First-principles data

When GePt2Si (space group Pmn21, #31) is calculated with DFT (PBEsol), the volume is 16 Å³ per atom.
We ran AM05 on TaVNb2N4 (space group Pmm2) (1 + 1 superlattice) and found that its volume is 10 Å³ per atom.
We ran MACE-MPA-0 (machine-learned potential) on Al2GaInN4 (space group P3m1, #156) (periodic 1/1 multilayer) and found that its volume is 12 Å³ per atom.
We ran DFT (PBEsol) on AlInB4P4As2 (space group P-4m2) (2 + 2 superlattice) and found that its volume is 16 Å³ per atom.
We ran PBE+D3(BJ) on NbSe4W (space group P-6m2, #187) and found that its volume is 20 Å³ per atom.
We ran DFT (PBE) on cubic BaO3Ti and found that its volume is 13 Å³ per atom. In experiments on BaO3Ti (Pm-3m), the volume is 12.87 Å³/atom (diffraction).
We ran MACE-MPA-0+D3(BJ) (machine-learned potential) on ZrSSe (space group I212121) (remark: doubtful: it relaxed to a cell whose proportions differ from the given one's by over 8%) and found that its volume is 29 Å³ per atom.
We ran MACE-MPA-0+D3(BJ) (machine-learned potential) on Cd2MgSe4Zn (space group Pc, #7) (periodic 2/2 multilayer) and found that its volume is 27 Å³ per atom.
When GaLiSSe (space group P2/c, #13) (periodic 2/2 multilayer) is calculated with PET-OMAD-S+D3(BJ) (machine-learned potential), the volume is 17 Å³ per atom.
When GePdPtSiTi2 (space group P-4m2, #115) (periodic 2/2 multilayer) is calculated with PET-MAD-S 1.6+D3(BJ) (machine-learned potential), the volume is 17 Å³ per atom.
We ran DFT-LDA on MnNiO6Y2 (space group P-6m2, #187) (periodic 1/1 multilayer) and found that its volume is 12 Å³ per atom.
When HfO6Pb2Zr (space group P4mm, #99) (periodic 1/1 multilayer) is calculated with SevenNet-l3i5+D3(BJ) (machine-learned potential), the volume is 15 Å³ per atom.
We ran DFT (PBE) on BaO6SnSrZr (space group Pmm2, #25) (periodic 2/2 multilayer) and found that its volume is 15 Å³ per atom.
When CdS2Zn (space group P4/mmm, #123) (periodic 1/1 multilayer) is calculated with PET-MAD-S 1.6 (machine-learned potential), the volume is 18 Å³ per atom.
We ran SevenNet-0 (machine-learned potential) on Co4FeMnNi2 (space group P3m1, #156) (periodic 2/2 multilayer) and found that its volume is 11 Å³ per atom.
We ran DFT (PBEsol) on RbLiSe2 (space group P63/mmc) and found that its volume is 28 Å³ per atom.
When Nb2Si4TiV (space group Pmm2, #25) is calculated with DFT (PBEsol), the volume is 15 Å³ per atom.
When BaNbO6SrTi (space group P4mm, #99) (periodic 1/1 multilayer) is calculated with DFT (PBEsol), the volume is 13 Å³ per atom.
When AgAu (space group P3m1, #156) (periodic 4/4 multilayer) is calculated with EAM (force field), the volume is 17 Å³ per atom.
We ran PET-OMat-S (machine-learned potential) on NTa2 (space group R-3m, #166) and found that its volume is 13 Å³ per atom.
We ran DFT (PBE) on FeNiSeTe (space group P3m1, #156) (periodic 1/1 multilayer) and found that its volume is 17 Å³ per atom.
When InSSeTa (space group Pmc21, #26) (periodic 2/2 multilayer) is calculated with DFT (PBEsol), the volume is 22 Å³ per atom.
When AgK2P (space group Cmcm, #63) is calculated with DFT (PBE), the volume is 29 Å³ per atom. Experiment gives AgK2P (Cmcm) a volume of 28.14 Å³/atom (diffraction).
When 2H-Se2W is calculated with PBE+D3(BJ), the volume is 20 Å³ per atom. In the lab, Se2W (P63/mmc) shows a volume of 20.26 Å³/atom (diffraction).